Ga₃NO₃ (space group R-3m), -1% uniaxial strain along [11-20] by PBE => ⟨ε⊥⟩ 0.270 %
CdZnSSe (space group P3m1), -1% biaxial strain in the (0001) plane by Stillinger-Weber (force field) => volume per atom 23 A^3/atom
CrMnSi₂ (space group P2₁), +2% uniaxial strain along [010] by PBE => density of electronic states g(E) within roughly 0.2 eV on either side of the Fermi level 0.802 states/eV per atom, spin polarisation in the vicinity of the Fermi level 3.60 %, largest single-site spin moment (m_max) 1.253 Bohr magnetons, energy difference ΔE with respect to the unstrained lattice 4.369 meV atom⁻¹, tension-positive uniaxial stress 5.666 GPa
YMnAu₂Sn (space group P4₂/mnm) by PBE => a 7.779 Å, lattice parameter c 7.057 Å
β-BiI (space group C2/m) by LDA => hole effective mass (harmonic mean over directions) 0.384 m0
GeSi₅N₈ (space group Pm), +1.6% uniaxial strain along [100], other dimensions held by PBE => average distance from each atom to its closest neighbor 1.758 Å, minimum first-shell distance around Si 1.730 Å, largest Si–ligand distance in the first coordination shell 1.779 Å
PbNdZnTaO₆ (space group F-43m), at 5 GPa by LAK => volume per atom 13 A^3/atom
Li₄AlTaO₆ (space group Amm2) by PBE0@PBE => theoretical lowest direct bandgap 6.320 eV
cubic diamond (C) by PW91 => theoretical lowest direct bandgap 5.617 eV; vs measured: smallest direct gap = 7.3 eV (ultraviolet reflectance with Kramers-Kronig analysis)
HfWO₅ (space group Pm) by PBEsol => a 3.876 Å, unit-cell edge length b 3.795 Å, lattice parameter c 6.557 Å, density ρ 7.711 g/cc, average distance from each atom to its closest neighbor 1.895 Å
TaP (space group P-6m2), -1.5% biaxial strain in the (11-20) plane by PBE => volume per atom 16 A^3/atom
Mg₂Sb₃AsO₁₂ (space group Cmm2) by r2SCAN => bulk modulus K 192 GPa
GaAlBAs₃ (space group P3m1), +1.6% biaxial strain in the (0001) plane, other dimensions held by PBE => energy difference ΔE with respect to the unstrained lattice 5.497 meV atom⁻¹, mean in-plane stress σ∥ (positive = tensile) 2.610 GPa
Ti₃Pt (space group Pm-3n) by LAK => density of electronic states g(E) within roughly 0.2 eV on either side of the Fermi level 1.137 states/eV per atom
Lu₄AsPSe₃ (space group P-6m2) by PET-MAD-S 1.6 (machine-learned potential) (remark: without LO-TO splitting) => maximum zone-center phonon frequency (no LO-TO splitting) 248 cm^-1
BaBiNiO₄ (space group Pnma) by PBE+U => volume per atom 17 A^3/atom